DFT results

formula & space group & case & experiment & method & remark & result \\
\hline
C5H5BrClN & Pca21 & at 0.5 GPa & - & HSE06+D3(BJ) & - & calculated smallest direct gap 4.052 eV \\
Cu3InS6 & Cmmm & - & - & DFT (PBEsol) & - & density of states within about 0.2 eV of the Fermi level 0.687 states/eV per atom \\
C4H6Cl10Ge4 & #2 & ε_[010] = +1%, uniaxial & - & HSE06+D3 & - & calculated band gap 5.35 eV \\
Hf3SSe3Te2 & #8 & - & - & HSE06+D3(BJ) & - & calculated band gap 0.44 eV \\
Cd7Se3Te4 & #160 & [1-100]–[0001] shear strain: +2.4% & - & DFT (PBEsol) & doubtful: the gap is so narrow that the bands may be crossed or inverted & calculated smallest direct gap 0.119 eV \\
PbBPO5 & P3121 & +2.4% biaxial strain in the (10-10) plane & - & mBEEF & - & onset of strong absorption (10 per μm) 5.406 eV; reflectance at 589 nm 9.086 %; refractive index at 589 nm 1.863; extinction coefficient at 589 nm 0.000; refractive index at 193 nm 2.444; extinction coefficient at 193 nm 0.466 \\
WTiTa2O8 & #8 & using the WTiV2O8 cell parameters & - & TM & - & density of states within about 0.4 eV of the Fermi level 0.179 states/eV per atom \\
C6Cl4F8N2O6 & #2 & - & - & HSE06+D3(BJ) & - & calculated smallest direct gap 5.752 eV \\
tetracobalt nitride (Co4N) & #221 & at 16 GPa & - & DFT (PBEsol) & doubtful: two programs disagree under PBEsol & reflectance at 589 nm 57.39 %; extinction coefficient at 589 nm 3.319; extinction coefficient at 193 nm 1.779 \\
Ti5AgIn4 & #123 & - & - & WC & - & calculated band gap 0.00 eV \\
CrSn2O6 & #136 & - & - & WC & - & calculated band gap 0.00 eV \\
CSe2 & P42/mnm & - & - & HSE06+D3 & - & mean electron mass 1.22 electron masses \\
Sr7In3O2 & #65 & ε_[100] = +2%, uniaxial & - & DFT (PBEsol) & - & calculated band gap 0.00 eV \\
ScInPbCl6 & #149 & using the ScInPbBr6 cell parameters & - & DFT (PBEsol) & - & calculated smallest direct gap 3.376 eV \\
orthorhombic perovskite magnesium metagermanate & - & - & - & SCAN & doubtful: it includes the strain energy of another functional's geometry & energy relative to the P4mm structure -225.1 meV/atom \\
C6H6INO & #4 & at 1.5 GPa & - & HSE06+D3 & doubtful: the cell may not be fully relaxed & calculated band gap 4.24 eV \\
GeTe3 & #123 & - & - & DFT-LDA & - & calculated band gap 0.00 eV \\
SrPbTeO6 & #149 & - & - & r2SCAN meta-GGA & - & hole mass (harmonic mean over directions) 4.538 m_e; shear modulus (Hill average) 41.30 GPa; Young's modulus (Hill average) 107.6 GPa; elastic constant C11 199.5 GPa; elastic constant C12 105.9 GPa \\
Nb2Co2SiGe & #115 & ε_[001] = +1.2%, uniaxial & - & r2SCAN meta-GGA & - & energy relative to the unstrained cell 1.819 meV/atom; uniaxial stress, positive in tension 3.328 GPa \\
Cu3TaS3Te & #160 & ε_[1-100] = +1%, uniaxial & - & B3LYP & - & calculated smallest direct gap 3.517 eV \\
Cu2CdSiSe2Te2 & #42 & -2.25% (100) biaxial strain, out-of-plane dimension fixed & - & HSE06 hybrid DFT & - & calculated smallest direct gap 1.272 eV; energy relative to the unstrained cell 11.48 meV/atom; mean in-plane stress, positive in tension -3.192 GPa \\
InGe2Te3 & #71 & biaxially strained by +1.5% in the (001) plane & - & HSE06 hybrid DFT & - & density of states within about 0.2 eV of the Fermi level 0.331 states/eV per atom \\
copper (Cu) & #225 & - & C44 = 75 GPa (from elastic measurements), Poisson's ratio = 0.35 (fcc, 293 K), longitudinal speed of sound = 4600 m/s (293 K), transverse speed of sound = 2325 m/s (fcc), Debye temperature = 315 K (3-layer polytype, calorimetric, Debye curve fitted where Cm = half of 3R) & r2SCAN meta-GGA & - & elastic constant C44 91.16 GPa; Poisson's ratio (Hill average) 0.342; longitudinal speed of sound in a polycrystal 5.075 km/s; transverse speed of sound in a polycrystal 2.490 km/s; elastic Debye temperature 369.0 K \\
VW3Se7Te & #156 & - & - & rMGGAC & - & net moment 0.08 μB per atom \\
Sr2NiWO6 & I4/m & - & a = 5.564, c = 7.902 Å (292 K, powder XRD); Sr2NiWO6 (tetragonal double perovskite, I4/m): density = 6.97 g/cm³ (powder, nanostructure, 292 K, X-ray density, nanocrystalline, 49 nm crystallites, XRD Rietveld refinement) & r2SCAN meta-GGA & - & density 6.948 g/cm³; mean distance to the nearest neighbour 2.073 Å; lattice constant a 5.556 Å; lattice constant c 7.956 Å; mean distance from the Ni site to its 4 nearest neighbours 2.043 Å \\
Ti2MoNi & P4/mmm & - & - & r2SCAN meta-GGA & - & elastic constant C13 105.6 GPa; elastic constant C33 287.9 GPa; elastic constant C44 35.38 GPa; Poisson's ratio (Hill average) 0.376; longitudinal speed of sound in a polycrystal 5.708 km/s; transverse speed of sound in a polycrystal 2.547 km/s \\
SrNiPdSi & P63mc & - & - & r2SCAN meta-GGA & - & volume 19.8 Å³ per atom \\
MgCoIrSn & #216 & biaxially strained by -1.5% in the (110) plane & - & DFT (PBEsol) & - & density 11.26 g/cm³; mean distance to the nearest neighbour 2.634 Å; shortest distance from Ir to its first shell of neighbours 2.640 Å; longest distance from Ir to its first shell of neighbours 2.686 Å; strain normal to the (110) plane 1.263 % \\
ordered Rb0.25K1.75O & #44 & - & - & MACE-MPA-0 (machine-learned potential) & - & shear modulus (Hill average) 9.11 GPa; Young's modulus (Hill average) 24.05 GPa; Poisson's ratio (Hill average) 0.320; longitudinal speed of sound in a polycrystal 4.010 km/s; transverse speed of sound in a polycrystal 2.065 km/s; elastic Debye temperature 228.4 K \\
Ge2Sn2TeSSe2 & Cm & at 0.5 GPa & - & r2SCAN+rVV10 & - & change in volume -2.118 % \\
magnesium cyanamide (MgCN2) & #166 & ε_[0001] = -2%, uniaxial & - & rev-vdW-DF2 & - & hole mass (harmonic mean over directions) 1.181 m_e; energy relative to the unstrained cell 4.973 meV/atom; uniaxial stress, positive in tension -7.010 GPa \\
TiCu3Al8 & #21 & at 3 GPa & - & AM05 & - & density of states within about 0.4 eV of the Fermi level 0.403 states/eV per atom \\